Calculated properties

We ran r2SCAN+D4 on P<sub>2</sub>H<sub>4</sub>S<sub>2</sub> (C2/c, monoclinic) and found that its formation energy per atom is -0.04 eV per atom.

We ran r2SCAN+U on Sr2CrOsO6 (P4/mbm) and found that its formation energy per atom is -2.43 eV per atom.

We ran DFT (PBE) on AuCu3-type Pd<sub>3</sub>Np and found that its volume per atom is 17.9 A^3/atom. Experiment gives Pd3Np (Pm-3m) a volume of 17.17 Å³/atom (diffraction).

When HgCuSeI (Pmma, orthorhombic) is calculated with r2SCAN with spin-orbit coupling, the VB-edge spin splitting Δ<sub>v</sub> from r2SCAN is 0.000 meV, the Rashba parameter at the VBM (r2SCAN) is 0.00 eV Å, the r2SCAN spin splitting at the conduction band minimum is 0.000 meV, the Rashba coupling strength α<sub>R</sub> at the bottom of the conduction band in r2SCAN is 0.00 eV Å and the valley splitting Δ<sub>v</sub> of the valence band edge at the r²SCAN level is 0.000 meV.

We ran HSE06 hybrid DFT on Tl2AgVSe4 (Fddd) and found that its theoretical band gap is 1.69 eV.

When Sr2CuF6 (Cmce) is calculated with r2SCAN meta-GGA, the crystal density is 4.87 g/cm^3 and the E<sub>coh</sub> is 4.83 eV per atom. Experimentally, Sr2CuF6 (P-4b2) has a density of 4.36 g/cm³ (X-ray density, X-ray powder diffraction).

When Ca2PtIn (Fm-3m) is calculated with r2SCAN meta-GGA, the volume per atom is 23.9 A^3/atom.

When Sc6ZnGaO2 (Fm-3m) is calculated with r2SCAN meta-GGA, the formation energy per atom is -1.59 eV per atom.

When Zr3Nb2Si3 (P63/mcm) is calculated with DFT (PBE), the volume per atom is 18.0 A^3/atom.

We ran r2SCAN+rVV10 on HgTl<sub>2</sub>Br<sub>4</sub> (P2<sub>1</sub>, monoclinic) and found that its formation energy per atom is -0.76 eV per atom.

When scheelite-type zirconium silicate is calculated with DFT (PBE), the theoretical band gap is 4.18 eV. Measurements on ZrSiO4 (phase not stated) find a band gap of 6.5 eV.

When AlBN<sub>2</sub> (P2<sub>1</sub>/c, monoclinic) is calculated with r2SCAN meta-GGA, the net spin moment is 0.00 μB per atom.

We ran r2SCAN+rVV10 on InBi<sub>3</sub>Te<sub>6</sub> (R3m, rhombohedral) and found that its formation energy per atom is -0.29 eV per atom.

When double perovskite MoTiSr<sub>2</sub>O<sub>6</sub> (Fm-3m, cubic) (double counting: following, kelvin: 600) is calculated with PBEsol+DMFT at 600 K, paramagnetic, the PM-state E<sub>gap</sub> (DMFT) is 0.0 eV, the DMFT quasiparticle mass enhancement m*/m<sub>b</sub> is 2.9, the DMFT-calculated electronic heat capacity coefficient per f.u. is 35.8 mJ/(mol K²), the largest long-time local moment (z component, paramagnetic DMFT) is 1.4 μ_B and the maximum DMFT instantaneous local moment √⟨m_z²⟩ is 2.03 μ_B.

When V<sub>2</sub>AlS<sub>4</sub> (I4<sub>1</sub>/amd, tetragonal) is calculated with r2SCAN meta-GGA, the largest local moment is 1.96 μ_B, the net magnetization is 0.00 T and the FM stabilisation energy against the most favourable competing order is -77.2 meV per magnetic atom.

When HfBeF<sub>6</sub> (Fm-3m, cubic) is calculated with HSE06 hybrid DFT, the theoretical band gap is 9.72 eV.